First-principles data

formula, symmetry, system, theory, remark, result, experimental value
NaBeAs (sodium beryllium arsenide), P6_3/mmc, -, LDA, -, mean electronic relative permittivity 8.495; long-wavelength refractive index (mean over directions) 2.915, -
BeHgMnSe3 (beryllium mercury manganese selenide), Imm2, in the BeHgCdSe3 lattice, r2SCAN+rVV10, -, largest spin moment on one atom 4.429 μB, -
Ti-Os compound Ti2Os, P-3m1, -, HSE06, -, density of states within about 0.2 eV of the Fermi level 0.338 states/eV per atom; spin polarisation near the Fermi level 23.04 %; shear modulus (Hill average) 97.03 GPa; Young's modulus (Hill average) 253.2 GPa; elastic constant C11 344.3 GPa; elastic constant C12 145.6 GPa, -
Ta-Pt compound TaPt2, Cmcm, -, optB86b-vdW, -, density of states within about 0.2 eV of the Fermi level 0.409 states/eV per atom, -
SiSn, Imm2, -, AM05, -, computed band gap 0.00 eV, -
Ca2Fe4B4ON, Cmmm, -, r2SCAN, -, density 4.897 g/cm³; mean distance to the nearest neighbour 1.841 Å; lattice constant a 4.843 Å; lattice constant b 10.87 Å; lattice constant c 4.854 Å; mean distance from the Fe site to its 4 nearest neighbours 2.116 Å, -
Sc-Mo compound ScMo5, C2/m, at 3 GPa, HSE06, -, density of states within about 0.2 eV of the Fermi level 0.539 states/eV per atom, -
CsCdAs, P4/nmm, -, PBEsol, -, elastic constant C44 9.77 GPa; Poisson's ratio (Hill average) 0.226; longitudinal speed of sound in a polycrystal 2.613 km/s; transverse speed of sound in a polycrystal 1.554 km/s; elastic Debye temperature 163.8 K, -
W-Cu-Ni compound W2CuNi, P4/mmm, -, PBEsol, -, bulk modulus 264 GPa, -
BeHgGe2As4, I-42m, -, PET-MAD-S 1.6 (machine-learned potential), without LO-TO splitting, top optical phonon 511 cm-1, -
Mg-Hf-Bi compound MgHfBi, P4/nmm, -, r2SCAN+SOC, -, computed band gap 0.00 eV, -
Cu4SO3, I-42m, -, r2SCAN+D4, -, computed band gap 0.00 eV, -
Cu2InGaSe4 (copper indium gallium selenide), I-4, uniaxial [110] strain of +2%, r2SCAN+D3(BJ)-ATM, -, "energy relative to the unstrained cell 2.080 meV/atom; uniaxial stress, positive in tension 1.451 GPa", -
Ru-Cu compound Ru7Cu, Fm-3m, -, HSE12+SOC, -, computed band gap 0.00 eV, -
Ca122 (CaFe2As2), P-3m1, -, HSE06, not the ground state; doubtful, volume 20.6 Å³/atom, -
Si4C3Ge, I-42m, uniaxial [001] strain of +0.8%, PBEsol, -, "energy relative to the unstrained cell 0.529 meV/atom; uniaxial stress, positive in tension 1.761 GPa", -
KHgBiF6 (potassium mercury bismuth fluoride), P-6, -, r2SCAN, -, elastic Debye temperature 251.8 K, -
InAlP2 (indium aluminum phosphide), P3m1, -, DD-r2SCANH, -, computed band gap 2.31 eV, "In0.5Al0.5P (zincblende random alloy, F-43m): smallest direct gap = 2.6 eV (film, low-temperature optical absorption)"
Sc-Pd-Au compound Sc2PdAu3, P4mm, -, PBEsol, -, density of states within about 0.4 eV of the Fermi level 0.438 states/eV per atom, -
sodium bismuth sulfide (NaBiS2), R-3m, -, r2SCAN, -, volume 23.9 Å³/atom, -
Ba-Pd-Sn compound BaPd2Sn2, C2/m, -, PBEsol, -, lowest optical phonon at the zone centre (negative if imaginary) 53.41 cm⁻¹, -
Cs4KNaAt6, C2/m, -, LDA, -, energy of formation -1.51 eV/atom, -
KTaAs2, I-42d, +0.8% biaxial strain in the (001) plane, r2SCAN, -, volume 33.8 Å³/atom, -
Al2S3, C2/m, -1% biaxial strain in the (001) plane, rVV10, -, lowest optical phonon at the zone centre (negative if imaginary) 62.02 cm⁻¹, -
KInI2 (potassium indium iodide), R3m, -, HSE06, -, volume 45.2 Å³/atom, -
Fr4Na4Te3Se, I4mm, -, r2SCAN+D3(BJ), -, volume 39.1 Å³/atom, -
Co-Pd-In compound CoPd2In2, P3m1, -, HSE06, doubtful, volume 18.5 Å³/atom, -
WAlO4, C2/m, +1% biaxial strain in the (001) plane, r2SCAN, -, computed smallest direct gap 1.452 eV, -
TiNiGe (titanium nickel germanide), P4/nmm, -, rSCAN, -, energy of formation -0.66 eV/atom, -
IrB4 (iridium boride), R-3m, -, PBEsol, -, energy of formation 0.05 eV/atom, -
cobalt monosilicide (CoSi), P2_1/c, -, HSE06, -, volume 10.4 Å³/atom, -
Y3InN (yttrium indium nitride), Pm-3m, -, MACE-MPA-0 (machine-learned potential), -, lowest optical phonon at the zone centre (negative if imaginary) 107.8 cm⁻¹, -